Simulation summary

Crystal, Symmetry, System, Theory, Result, experiment
MgCd3O4, P3m1, -1% uniaxial strain along [0001], LDA, energy relative to the unstrained structure 0.338 meV per atom; uniaxial stress (tension positive) -0.688 GPa, -
diindium trioxide, P3121, -, PBEsol, V/N 12.2 Å^3/atom, In2O3 (R-3c): volume 12.61 Å³/atom (diffraction)